DFT results

cubic Cs2TaVS6 [Fm-3m] was studied in PET-OMAD-S (machine-learned potential), where its lowest optical phonon at the zone centre (negative if imaginary) equals 74.65 cm⁻¹.
Within DFT (LDA), YGa2AlN4 [Pm] (-0.8% biaxial strain in the (001) plane) is found to have a lattice constant a of 5.171 Å, a lattice constant b of 3.251 Å, a lattice constant c of 5.804 Å, a density of 5.298 g/cm³, a mean distance to the nearest neighbour of 1.923 Å and a shortest distance from Y to its first shell of neighbours of 2.115 Å.
Within PBE+D3(BJ), matlockite-type BiOI is found to have a density of 8.005 g/cm³, a mean distance to the nearest neighbour of 2.692 Å, a lattice constant a of 4.001 Å, a lattice constant c of 9.119 Å and a mean distance from the Bi site to its 4 nearest neighbours of 2.353 Å. Experiment gives it a density of 7.922 g/cm³ and a = 4.018, c = 9.168 Å (tetragonal).
Mo was studied in AM05, where its volume equals 15.4 Å³ per atom. Experimentally, it has a volume of 15.58 Å³/atom (diffraction).
Within rev-vdW-DF2, trigonal PtSnV2Se8 [P3m1] is found to have a density of states within about 0.4 eV of the Fermi level of 0.510 states/eV per atom, a spin polarisation near the Fermi level of 66.43 % and a largest spin moment on one atom of 1.321 μB.
monoclinic GeSi2O6 [C2] was studied in HSE06@PBE, where its calculated band gap equals 6.68 eV.
Within DFT (PBEsol), monoclinic TaNb3Se6 [Pm] ((001) plane strained biaxially by +1%) is found to have a lattice constant a of 6.572 Å, a lattice constant b of 3.406 Å, a lattice constant c of 9.068 Å, a density of 7.867 g/cm³, a mean distance to the nearest neighbour of 2.566 Å and a shortest distance from Nb to its first shell of neighbours of 2.511 Å.
Within LAK, orthorhombic Ta3NbC4 [Pmmm] (ε_[001] = +1.5%, uniaxial) (remark: doubtful: the k-mesh, or the interpolation on it, may be too coarse) is found to have a density of states within about 0.2 eV of the Fermi level of 0.296 states/eV per atom.
Within WC, TiNb [Cmmm] is found to have a formation energy of 0.03 eV per atom.
calcite-type MnCO3 was studied in SCAN (remark: not the ground state), where its volume equals 10.1 Å³ per atom. Measurements on it find a volume of 10.29 Å³/atom (295 K, diffraction).
Within PET-OMat-S (machine-learned potential), AuAgSn2 [P-6m2] is found to have a formation energy of -0.10 eV per atom.
rhombohedral Mg5SSe4 [R3m] was studied in DFT (PBEsol), where its calculated band gap equals 2.53 eV.
monoclinic Li4CuCoO4 [P2/m] ((001) plane strained biaxially by -0.5%) was studied in DFT (PBE), where its longest distance from Co to its first shell of neighbours equals 1.893 Å and its strain normal to the (001) plane equals 0.372 %.
rock-salt VC was studied in DFT (PBEsol) (remark: without LO-TO splitting), where its highest zone-center phonon equals 573 cm⁻¹.
hexagonal Al2SeS [P-6m2] ((0001) plane strained biaxially by +2.4%) was studied in PBE+D3(BJ), where its static dielectric constant equals 8.3.
trigonal Y3Al2BN6 [P3m1] was studied in rSCAN, where its calculated band gap equals 2.04 eV.